Simulation summary

We ran r2SCAN meta-GGA on monoclinic Cu4AuZn (space group P2_1/m, monoclinic) and found that its mean atomic volume is 12.8 Å^3/atom.
When orthorhombic Mn2SnTe4 (space group Pnma, orthorhombic) is calculated with r²SCAN+rVV10, the mean atomic volume is 30.3 Å^3/atom.
When orthorhombic ScTi5Ru6 (space group Immm, orthorhombic) is calculated with r2SCAN meta-GGA, the mean atomic volume is 14.7 Å^3/atom.
In experiments on C6H4O2NCl (P-1), the volume is 11.04 Å³/atom (90 K, diffraction). We ran r²SCAN+rVV10 on triclinic nitrochlorobenzene (C6H4O2NCl) (space group P-1, triclinic) and found that its mean atomic volume is 10.6 Å^3/atom.